{"compound": "MnF3", "space_group": "Pm-3m", "system": "spins alternating (110) planes", "method": "r2SCAN", "density of states within about 0.4 eV of the Fermi energy [states/eV per atom]": 0.382, "largest atomic spin magnetic moment [μB]": 3.363, "lab value": "MnF3 (monoclinic, C2/c): ordered moment = 4 μB (for Mn, 4.2 K)"}
{"compound": "A15 Nb3Sn", "system": "+1.6% uniaxial strain along [001]", "method": "HISS", "atomic volume [Å³ per atom]": 18.4, "lab value": "unstrained Nb3Sn (Pm-3n): volume = 18.49 Å³/atom (diffraction)"}